Computed values

According to PET-OMAD-S (machine-learned potential), Ta2HfC3 (Immm) has a lowest q = 0 optical phonon frequency ν_opt (minus sign if imaginary) of 119.9 1/cm. According to PBE, Si2N2O (Cmc21) has a lowest q = 0 optical phonon frequency ν_opt (minus sign if imaginary) of 174.9 1/cm. According to PBE+D3, an isolated sheet of SbInSe2Te has a lowest q = 0 optical phonon frequency ν_opt (minus sign if imaginary) of 18.36 1/cm. According to PBE, Ga2MgSb2 (R-3m, rhombohedral) has a lowest q = 0 optical phonon frequency ν_opt (minus sign if imaginary) of 53.08 1/cm. According to PBE, BiLi6KO6 (R-3m, rhombohedral) (+1% uniaxial strain along [1-100]) has a lowest q = 0 optical phonon frequency ν_opt (minus sign if imaginary) of 79.38 1/cm, a mean high-frequency relative permittivity of 3.842 and a static refractive index n(0) averaged over directions of 1.960. At the PET-MAD-S 1.6 (machine-learned potential) level, AlInPAs (P3m1, trigonal) (+4.5% uniaxial strain along [11-20], other dimensions held) shows a lowest q = 0 optical phonon frequency ν_opt (minus sign if imaginary) of 77.30 1/cm. At the PBEsol level, Zn3CdTe4 (P3m1, trigonal) (-2.4% biaxial strain in the (0001) plane) shows a lowest q = 0 optical phonon frequency ν_opt (minus sign if imaginary) of 27.16 1/cm. According to PBEsol, AlN (F-43m, cubic) (+1.5% biaxial strain in the (111) plane) has a lowest q = 0 optical phonon frequency ν_opt (minus sign if imaginary) of 623.4 1/cm, a mean high-frequency relative permittivity of 4.691, a static refractive index n(0) averaged over directions of 2.166 and a Δn (ne − no) of -0.015. In experiments on unstrained AlN (P63mc), the refractive index is 2.11 (at 1550 nm, 300 K). In experiments on unstrained AlN (zinc blende, F-43m), the electronic permittivity is 4.2. At the PBEsol level, fluorite-type NiSi2 (+1.5% biaxial strain in the (001) plane) shows a lowest q = 0 optical phonon frequency ν_opt (minus sign if imaginary) of 301.9 1/cm. At the PBE level, AlInSc4N6 (C2/m, monoclinic) (+2% uniaxial strain along [001], other dimensions held) shows a lowest q = 0 optical phonon frequency ν_opt (minus sign if imaginary) of 125.0 1/cm. At the PBE level, BaSb2O6 (P-31m) (+2.4% biaxial strain in the (0001) plane) shows a lowest q = 0 optical phonon frequency ν_opt (minus sign if imaginary) of 83.24 1/cm. At the PET-OMat-S (machine-learned potential) level, Au2Mn (I4/mmm, tetragonal) shows a lowest q = 0 optical phonon frequency ν_opt (minus sign if imaginary) of 101.2 1/cm. According to PBEsol, HfZnO3 (R3c, rhombohedral) has a lowest q = 0 optical phonon frequency ν_opt (minus sign if imaginary) of 84.10 1/cm, a mean high-frequency relative permittivity of 4.762, a static refractive index n(0) averaged over directions of 2.182 and a Δn (ne − no) of -0.027. According to EAM (force field), CuAu2Co (C2/m, monoclinic) has a lowest q = 0 optical phonon frequency ν_opt (minus sign if imaginary) of 86.29 1/cm. According to revPBE, CrMoN2 (P-3m1) has a lowest q = 0 optical phonon frequency ν_opt (minus sign if imaginary) of 168.7 1/cm. At the PBEsol level, scheelite ThGeO4 (-1.5% biaxial strain in the (001) plane) shows a lowest q = 0 optical phonon frequency ν_opt (minus sign if imaginary) of 109.1 1/cm, a mean high-frequency relative permittivity of 4.485, a static refractive index n(0) averaged over directions of 2.118 and a Δn (ne − no) of 0.019. In experiments on unstrained ThGeO4 (I41/amd), the refractive index is 1.954 (at 589 nm, along c, polarizing microscope). According to MACE-MPA-0 (machine-learned potential), MnCuP (P4/nmm, tetragonal) has a lowest q = 0 optical phonon frequency ν_opt (minus sign if imaginary) of 91.63 1/cm. At the PBE level, Mn2Au (I4/mmm) (remark: not the ground state) shows a lowest q = 0 optical phonon frequency ν_opt (minus sign if imaginary) of 113.8 1/cm. According to MACE-MPA-0 (machine-learned potential), W2MoSi6 (C2/m) (+0.5% biaxial strain in the (010) plane) has a lowest q = 0 optical phonon frequency ν_opt (minus sign if imaginary) of 117.0 1/cm. According to LDA, wurtzite InSb (P63mc) has a lowest q = 0 optical phonon frequency ν_opt (minus sign if imaginary) of 28.78 1/cm. According to MACE-MPA-0 (machine-learned potential), Na3InS2 (Pmmm, orthorhombic) has a lowest q = 0 optical phonon frequency ν_opt (minus sign if imaginary) of -44.13 1/cm. According to PBEsol, Pt3PdSe3Te (Pm, monoclinic) has a lowest q = 0 optical phonon frequency ν_opt (minus sign if imaginary) of 20.49 1/cm. According to PBEsol, ZnCdTe2 (P3m1, trigonal) has a lowest q = 0 optical phonon frequency ν_opt (minus sign if imaginary) of 30.79 1/cm. According to PBE, corderoite (Hg3S2Cl2) (I213) (at 4 GPa) has a lowest q = 0 optical phonon frequency ν_opt (minus sign if imaginary) of 28.82 1/cm. At the PET-OMAD-S (machine-learned potential) level, CaMg2Bi2 (P-3m1) (-0.5% biaxial strain in the (0001) plane) shows a lowest q = 0 optical phonon frequency ν_opt (minus sign if imaginary) of 58.87 1/cm. At the PBEsol level, NbRbSe3 (Amm2, orthorhombic) shows a lowest q = 0 optical phonon frequency ν_opt (minus sign if imaginary) of 54.73 1/cm. According to MACE-MPA-0 (machine-learned potential), AsMn2SbO6 (R3m, rhombohedral) has a lowest q = 0 optical phonon frequency ν_opt (minus sign if imaginary) of -210.2 1/cm. At the optB88-vdW level, wurtzite CdSe (P63mc) shows a lowest q = 0 optical phonon frequency ν_opt (minus sign if imaginary) of 33.10 1/cm. According to PBE, Ag4OS (P-43m) has a lowest q = 0 optical phonon frequency ν_opt (minus sign if imaginary) of 29.18 1/cm. According to PET-OMat-S (machine-learned potential), WSiC2 (P63mc, hexagonal) has a lowest q = 0 optical phonon frequency ν_opt (minus sign if imaginary) of 58.69 1/cm. At the PBEsol level, AgIn2Sr (P4/mmm, tetragonal) (+1.5% uniaxial strain along [100]) shows a lowest q = 0 optical phonon frequency ν_opt (minus sign if imaginary) of 70.47 1/cm. According to PBEsol, Al2GaIn3Sb6 (P-4m2, tetragonal) (-2% biaxial strain in the (001) plane) has a lowest q = 0 optical phonon frequency ν_opt (minus sign if imaginary) of 30.19 1/cm.